DFT results

V₅MoC₄ (space group P4/m, no. 83) / GFN1-xTB (tight binding) / volume 9.4 Å³ per atom
InAlB2P4 (space group P3m1) / r2SCAN / volume 17.0 Å³ per atom
cuprous hexafluoroantimonate (space group P3m1, no. 156) / PBEsol / volume 17.0 Å³ per atom
CoNi3Cu2 (space group P-3m1) / r2SCAN / volume 10.9 Å³ per atom
Ir₇Sn (space group Fm3̄m, no. 225) / vdW-DF3-opt2 / volume 14.9 Å³ per atom
In₂Al₃N₃P₂ (space group R3m, no. 160), -3% uniaxial deformation along [0001] / r2SCAN / volume 15.7 Å³ per atom
ZnMgSe₂ (space group Pmc2₁, no. 26) / PET-OMAD-S (machine-learned potential) / volume 24.3 Å³ per atom
SrMg₂Ir₄Si₄ (space group I4̄2m, no. 121), -1% uniaxial deformation along [100] / r2SCAN / volume 17.8 Å³ per atom
NbW₃Co₈ (space group P4̄m2, no. 115) / r2SCAN / volume 12.5 Å³ per atom
C14H18Au2Cl4N2 (space group C2/m) / PET-OMat-S+D3(BJ) (machine-learned potential) / volume 11.2 Å³ per atom [experiment: volume 11.88 Å³/atom (298 K, diffraction)]
Ta₃VCo₂ (space group Fmm2, no. 42) / PBEsol / volume 14.4 Å³ per atom
K2IrBr6 (space group Fm-3m) / AM05 / volume 30.9 Å³ per atom
ZrNiZnSi₂ (space group I4̄m2, no. 119) / LDA / volume 13.9 Å³ per atom
Al₆Se₅S (space group P3m1, no. 156) / r2SCAN+D3(BJ) / volume 24.3 Å³ per atom
LaPt2As (space group I-42d) / PET-MAD-S 1.6 (machine-learned potential) / volume 24.0 Å³ per atom
Pb4Sn2Se5Te (space group P3m1) / PBEsol / volume 28.5 Å³ per atom